monoclinic InGaS3 [C2/m] by GGA-PBE => average volume per atom 22.6 Å^3/atom
monoclinic Sc3InGa2N6 [C2/m], C2/m ordered phase, 40% dissimilar pairs by r²SCAN => average volume per atom 11.0 Å^3/atom
cubic NbP (niobium phosphide) [Fm-3m] by LDA => average volume per atom 15.6 Å^3/atom
Al2Cu [P-3m1] by GGA-PBE => average volume per atom 14.8 Å^3/atom [experiment: Al2Cu (I4/mcm): volume = 14.96 Å³/atom (diffraction)]
orthorhombic Pb2SbVO6 [Amm2] by SevenNet-0 (machine-learned potential) => average volume per atom 13.5 Å^3/atom
orthorhombic Ga3AlN4 [Amm2], under 1.5 GPa by PET-MAD-S 1.6+D3(BJ) (machine-learned potential) => average volume per atom 11.0 Å^3/atom
tetragonal BaFe2S4 [I4/m], under uniaxial strain of -1.5% in the [001] direction by LDA => average volume per atom 18.5 Å^3/atom
rhombohedral ScAlO3 (scandium aluminate) [R3c], under 5 GPa by rigid-ion Morse (force field) => average volume per atom 9.8 Å^3/atom [experiment: ScAlO3 (Pnma) at ambient pressure: volume = 9.30 Å³/atom (293 K, diffraction)]
L12 Ni3Ge by GGA-PBEsol => average volume per atom 10.9 Å^3/atom
rhombohedral CdZnS2 [R3m] by GGA-PBE => average volume per atom 23.0 Å^3/atom
tetragonal Al5P4As [I-4], under uniaxial strain of -1.2% in the [001] direction by r²SCAN => average volume per atom 20.8 Å^3/atom
CdTe (cadmium telluride), under uniaxial strain of +1% in the [111] direction by GGA-PBEsol => average volume per atom 34.4 Å^3/atom [experiment: unstrained CdTe (F-43m): volume = 34.01 Å³/atom (diffraction)]
monoclinic Na2In2GeS6 [Cc], under uniaxial strain of +0.8% in the [001] direction by GGA-PBEsol => average volume per atom 25.3 Å^3/atom [experiment: unstrained Na2In2GeS6 (Cc): volume = 25.07 Å³/atom (293 K, diffraction)]
cubic Hg3PO4I [P213] by GGA-PBE => average volume per atom 17.0 Å^3/atom
orthorhombic Pb3HfNb2O9 [Cmmm] by MACE-MPA-0 (machine-learned potential) => average volume per atom 14.1 Å^3/atom
monoclinic HfRu2IrO8 [C2/m], under uniaxial strain of -1.2% in the [100] direction by GGA-PBE => average volume per atom 11.3 Å^3/atom
defect chalcopyrite zinc indium selenide, -1% equibiaxial strain in (001) by GGA-PBEsol => average volume per atom 26.2 Å^3/atom [experiment: unstrained ZnIn2Se4 (I-4): volume = 26.60 Å³/atom (diffraction)]
tetragonal TiCo2Al [P4/mmm], under uniaxial strain of -1.6% in the [001] direction by GGA-PBEsol => average volume per atom 12.0 Å^3/atom
Pb2ZrTiO6 [P4mm] by r²SCAN => average volume per atom 13.8 Å^3/atom
tetragonal SnMgO2 [P4mm], under 8 GPa by LDA => average volume per atom 13.7 Å^3/atom
TaZnB4 [Pmmm] by GGA-PBE => average volume per atom 9.1 Å^3/atom
LiMnAs [P4/nmm] by r²SCAN => average volume per atom 18.1 Å^3/atom [experiment: volume = 18.72 Å³/atom (diffraction)]
Ruddlesden-Popper strontium orthostannate [I4/mmm], -1.2% equibiaxial strain in (100) by GGA-PBE => average volume per atom 15.4 Å^3/atom
orthorhombic YScInN3 [Imm2] by GGA-PBE => average volume per atom 13.2 Å^3/atom
orthorhombic ScNbGe2 [Pmn21], +1.5% equibiaxial strain in (100) by MACE-MPA-0 (machine-learned potential) => average volume per atom 18.0 Å^3/atom
rhombohedral Al5BN6 [R3], +1% equibiaxial strain in (0001) by PET-OMAD-S (machine-learned potential) => average volume per atom 9.7 Å^3/atom
Rh2S3 [R-3c] by MACE-MPA-0 (machine-learned potential) => average volume per atom 16.9 Å^3/atom [experiment: Rh2S3 (Pbcn): volume = 15.54 Å³/atom (diffraction)]
rhombohedral SnGe5N8 [R-3m], -1.6% equibiaxial strain in (11-20) by GGA-PBEsol => average volume per atom 10.3 Å^3/atom
AgCuCoSn [F-43m] by GGA-PBEsol => average volume per atom 14.7 Å^3/atom
monoclinic ScTaO4 (scandium tantalate) [P21/c], -2.4% equibiaxial strain in (001) by PET-OMat-S (machine-learned potential) => average volume per atom 11.7 Å^3/atom
orthorhombic GeBi2Se2Te2 [Imm2] by GGA-PBEsol => average volume per atom 31.0 Å^3/atom
Al2O3 [R3m], +0.75% biaxial strain in the (0001) plane by rigid-ion Morse (force field) => average volume per atom 8.9 Å^3/atom [experiment: unstrained Al2O3 (R-3c): volume = 8.47 Å³/atom (diffraction)]